Within r²SCAN, AlFeCo2 (Fm-3m) is found to have a density of 7.36 g/cm³, an energy above competing phases of -8 meV/atom, a cohesive energy of 4.82 eV/atom and a states at Fermi level of 0.23 per eV per atom. Within r²SCAN, PbCs2F6 (P-3m1) is found to have a volume of 19.9 Å³/atom. PdRb2P2 (Cmcm) was studied in HSE, where its calculated band gap equals 1.80 eV. Within r²SCAN+rVV10, InTlS2 (P-6m2) is found to have a density of 6.76 g/cm³, an energy above competing phases of 159 meV/atom, a cohesive energy of 3.34 eV/atom and a states at Fermi level of 0.02 per eV per atom. HfBiO3Br (P4/nmm) was studied in r²SCANh, where its energy of formation equals -2.44 eV/atom. Lu3NaCO3 (Pm-3m) was studied in r²SCAN, where its volume equals 13.0 Å³/atom. post-perovskite SnCaO3 was studied in r²SCAN, where its energy of formation equals -2.47 eV/atom. Within an optimally tuned hybrid with spin-orbit coupling, PaCsO3 (Pm-3m) is found to have a calculated band gap of 4.44 eV. Within HSEsol, PdLi2Cl4 (C2/m) is found to have a calculated least direct gap of 2.90 eV, a density of 3.13 g/cm³ and an energy above competing phases of 23 meV/atom. Within r²SCAN, TiCu3O4 (Pnnm) is found to have an energy of formation of -1.60 eV/atom. Cu3NaTe2 (R-3m) was studied in r²SCAN+rVV10, where its net moment equals 0.00 μB/atom. Sn2Ta (Fddd) was studied in r²SCAN, where its density equals 10.36 g/cm³, its energy above competing phases equals 47 meV/atom, its cohesive energy equals 4.82 eV/atom and its states at Fermi level equals 0.51 per eV per atom. Within an independent-particle absorption spectrum (r²SCAN+rVV10, shifted to G0W0's gap), AgInP2Se6 (P-31c) (gap: G0W0, wavelength: 475, thickness: 500) is found to have a calculated height of the onset of absorption above the band gap of 0.61 eV, a refractive index at 475 nm of 3.46 and a birefringence at 475 nm of 0.528. Measurements on MnF3 (C2/c) find a volume of 12.55 Å³/atom (diffraction). MnF3 (P4/mbm) was studied in r²SCAN+U, where its volume equals 14.0 Å³/atom. Within r²SCAN+rVV10, Cu4CaAs2 (R-3m) is found to have a net moment of 0.00 μB/atom. VAlO3 (R-3) was studied in r²SCAN+U, where its volume equals 9.3 Å³/atom. Within r²SCAN, BiLi11O8 (Cm) (spin polarization neglected) is found to have an energy of formation of -1.84 eV/atom. La2CaTe4 (I-42d) was studied in r²SCAN+rVV10, where its volume equals 32.0 Å³/atom. Ta2MnO5F2 (I-4m2) was studied in r²SCAN+U, where its volume equals 14.0 Å³/atom. ordered Cs0.5K0.5VCl3 (P-6m2) was studied in r²SCAN+rVV10, where its energy of formation equals -2.04 eV/atom. Co2TeO6 (P312) (double counting: fixed, kelvin: 600) was studied in PBEsol+DMFT at 600 K with no U on the anions and a fixed double counting, where its magnetic ions' share of the states at the poorer edge of the gap by DMFT, taken as 0 if there is no gap or a wide band sets it equals 0.0 %. CuCs3F6 (C2/m) was studied in GGA-PBE, where its density equals 4.44 g/cm³, its energy above competing phases equals -50 meV/atom and its cohesive energy equals 3.54 eV/atom. Within an optimally tuned hybrid (PBE-based, with a spin-orbit correction), BaPo (F-43m) is found to have a calculated excess of the least direct gap over the band gap, by the optimally tuned hybrid of 0.46 eV. Tl2C15F2 (P1) was studied in r²SCAN+rVV10, where its density equals 4.55 g/cm³, its energy above competing phases equals 24 meV/atom and its cohesive energy equals 6.80 eV/atom.